DFT results

When Mo3TaSe7Te [P3m1, No. 156] is calculated with r2SCAN+D3(BJ), the lowest zone-center optical phonon frequency (negative if imaginary) is 16.15 cm^-1.
We ran PET-OMat-S (machine-learned potential) on WTiSi2 [P21/m] and found that its lowest zone-center optical phonon frequency (negative if imaginary) is 114.7 cm^-1.
When A15 trivanadium silicide is calculated with rev-vdW-DF2, the lowest zone-center optical phonon frequency (negative if imaginary) is 87.36 cm^-1.
When SrPtO3 [P63mc] is calculated with PBEsol+U, the lowest zone-center optical phonon frequency (negative if imaginary) is -139.8 cm^-1.
When W2Ir3Zn [P4/mmm] is calculated with DFT-PBEsol, the lowest zone-center optical phonon frequency (negative if imaginary) is 75.31 cm^-1, the e-ph resistivity at 300 K (I ∥ ab) is 8.310 μΩ cm, the c-axis resistivity due to electron-phonon scattering at 300 K is 12.16 μΩ cm, the electron-phonon coupling strength λ is 0.338 and the mean free path of electrons at 300 K is 11.76 nm.
We ran r2SCAN+D3(BJ)-ATM on AlCaAsO [P63mc, No. 186] and found that its lowest zone-center optical phonon frequency (negative if imaginary) is 80.28 cm^-1, its one-third of the trace of the high-frequency dielectric tensor is 5.793, its static refractive index n(0) averaged over directions is 2.407 and its optical birefringence (extraordinary minus ordinary) is -0.376.
When vacancy-ordered double perovskite rubidium hexachlorostannate is calculated with DFT-r2SCAN, the lowest zone-center optical phonon frequency (negative if imaginary) is 28.64 cm^-1, the one-third of the trace of the high-frequency dielectric tensor is 2.738, the static refractive index n(0) averaged over directions is 1.655 and the optical birefringence (extraordinary minus ordinary) is 0.000. As measured, Rb2SnCl6 (Fm-3m) has a refractive index of 1.665 (powder, at 589 nm, grain immersion in white light).
When gallium tantalate [Cmmm, No. 65] is calculated with DFT-r2SCAN, the lowest zone-center optical phonon frequency (negative if imaginary) is 89.96 cm^-1.
When CoCu2Ba2O2Se2 [I4/mmm, No. 139] is calculated with PET-OMat-S (machine-learned potential), the lowest zone-center optical phonon frequency (negative if imaginary) is 25.07 cm^-1.
When RbKLiP [P63mc] is calculated with HISS (remark: doubtful: it relaxed to a cell whose proportions differ from the given one's by over 8%), the lowest zone-center optical phonon frequency (negative if imaginary) is 33.98 cm^-1.
When BiSnAg [F-43m, No. 216] is calculated with PET-OMAD-S (machine-learned potential), the lowest zone-center optical phonon frequency (negative if imaginary) is 70.54 cm^-1.
We ran DFT-HSE06 on Sc3Cu3SiSe8 [P-4, No. 81] and found that its lowest zone-center optical phonon frequency (negative if imaginary) is 40.06 cm^-1.
When δ-SnAu (ε_[11-20] = +0.5%, uniaxial) is calculated with DFT-r2SCAN (remark: doubtful: the k-mesh, or the interpolation on it, may be too coarse), the lowest zone-center optical phonon frequency (negative if imaginary) is 48.65 cm^-1, the electron-phonon coupling strength λ is 0.542 and the mean free path of electrons at 300 K is 9.742 nm.
We ran PET-OMAD-S (machine-learned potential) on InGa4Sb5 [R3m] (at 6 GPa) and found that its lowest zone-center optical phonon frequency (negative if imaginary) is 17.51 cm^-1.
We ran SevenNet-0 (machine-learned potential) on CrZr7 [Cmmm, No. 65] and found that its lowest zone-center optical phonon frequency (negative if imaginary) is 31.77 cm^-1.
When Pt2ScYMg [I-4m2, No. 119] is calculated with DFT-r2SCAN, the lowest zone-center optical phonon frequency (negative if imaginary) is 65.09 cm^-1.